First-principles data

Formula, Functional, Volume [Å³ per atom], measured
tetragonal calcium disilicide, PBEsol, 20.0, CaSi2 (P-3m1): volume = 22.25 Å³/atom (diffraction)